With MACE-MPA-0+D3(BJ) (machine-learned potential), we obtain for AgCdPO4 [I-4] an E_f of -1.66 eV atom⁻¹.

With GGA-PBEsol, we obtain for ordered In0.8Al0.2Sb [No. 119] a shear modulus (VRH average) of 21.52 GPa, an E_VRH of 55.54 GPa, a second-order elastic constant C11 of 77.44 GPa, a second-order elastic constant C12 of 21.42 GPa, a second-order elastic constant C13 of 34.38 GPa and a second-order elastic constant C33 of 62.27 GPa.

Calculations on Nb2PtAu [No. 139] with r2SCAN+rVV10 yield a basal-plane resistivity scaling figure of merit (ρ_0λ) of 8.239 10⁻¹⁶ Ω m² and a ρ_0 × λ (∥ c) of 10.93 10⁻¹⁶ Ω m².

Calculations on KAgCl2 [No. 115] with PET-MAD-S 1.6 (machine-learned potential) (remark: doubtful) yield a lowest zone-center optical phonon frequency (negative if imaginary) of 27.98 1/cm.

Calculations on Na2RhO2F [No. 164] with GGA-PBEsol yield a second-order elastic constant C33 of 137.1 GPa, a second-order elastic constant C44 of 49.60 GPa, a Hill-averaged Poisson ratio of 0.255, an aggregate compressional wave velocity V_P of 5.972 km s⁻¹, a S-wave velocity of the polycrystalline material of 3.425 km s⁻¹ and a Debye characteristic temperature from elastic data of 507.6 K.

With SevenNet-0 (machine-learned potential), we obtain for YSc2In3Te6 [No. 12] (remark: without LO-TO splitting) an ω_max(Γ) of 178 1/cm.

Calculations on HfTiOS [P-3m1] with GGA-PBEsol yield a lowest zone-center optical phonon frequency (negative if imaginary) of 70.64 1/cm.

With GGA-PBEsol, we obtain for C15 NbCr2 (+0.8% uniaxial strain along [001]) a N(E) within ~0.2 eV of E_F of 1.161 states/eV per atom, a strain energy E_s of 0.446 meV atom⁻¹ and a σ (uniaxial, tension positive) of 1.355 GPa.

Calculations on InAl5P3N3 [No. 156] with optB88-vdW (remark: doubtful: it includes the strain energy of another functional's geometry) yield an E_f of -0.71 eV atom⁻¹.

Calculations on ordered CdS0.25Te0.75 [No. 38] with PET-OMAD-S (machine-learned potential) yield a direction-averaged lattice contribution to the thermal conductivity at 300 K of 3.106 W m⁻¹ K⁻¹ and an isotropic average of the lattice thermal conductivity tensor at 300 K in the absence of isotopic disorder of 3.144 W m⁻¹ K⁻¹.

With r2SCAN+SOC, we obtain for MgTaAu2 [I4/mmm] (on the lattice of MgTaIr2) a N(E) within ~0.2 eV of E_F of 0.474 states/eV per atom and an average electron speed at the Fermi level of 5.474 10⁵ m/s.

Calculations on HfZr2TiO8 [No. 121] (+2% biaxial strain in the (001) plane) with GW (G₀W₀@r2SCAN) yield a theoretical lowest direct bandgap of 5.379 eV.

Calculations on half-Heusler HfIrBi with HSE06 yield a theoretical band gap E_g of 0.17 eV.

Calculations on Ba3FeBi2O9 [No. 164] with r²SCAN yield a N(E) within ~0.4 eV of E_F of 0.083 states/eV per atom, a spin polarization around the Fermi energy of -22.38 % and a max. atomic spin moment m_s of 3.872 μB.

Calculations on MgScCu [No. 189] (on the lattice of MgScRh) with GGA-PBEsol yield an electrical resistivity at 300 K of 42.3 μΩ cm.

Calculations on Ca2La4Sn2PN [No. 139] with MS0 yield an E_f of -0.95 eV atom⁻¹.

With r2SCAN+D3(BJ), we obtain for Y2HfTiN2O4 [No. 5] a static dielectric constant κ of 41.1.

With TASK, we obtain for MgLuNS [P4/mmm] an effective mass of electrons of 0.32 m0.

With GGA-PBEsol, we obtain for CdGa2S4 [No. 111] (remark: without LO-TO splitting) an ω_max(Γ) of 344 1/cm. Experimentally, CdGa2S4 (I-4) has a highest zone-centre phonon of 363 cm⁻¹ (single crystal, room-temperature Raman).

With r²SCAN, we obtain for CdHgZn2Te4 [No. 8] (-1% uniaxial strain along [100]) a lowest zone-center optical phonon frequency (negative if imaginary) of 23.28 1/cm.

Calculations on KRbCdZn2Se4 [No. 8] with optB88-vdW (remark: doubtful: it includes the strain energy of another functional's geometry) yield an E_f of -0.90 eV atom⁻¹.

With TM, we obtain for Cs3La3Te5S [No. 8] a V/N of 40.7 Å³ per atom.

With r²SCAN, we obtain for InGa4P4Sb [No. 8] (remark: doubtful) an effective mass of electrons of 0.10 m0.

Calculations on Li2BaSnO4 [No. 121] with HSE06+BSE yield a refractive index at λ = 589 nm from the Bethe–Salpeter equation of 2.012.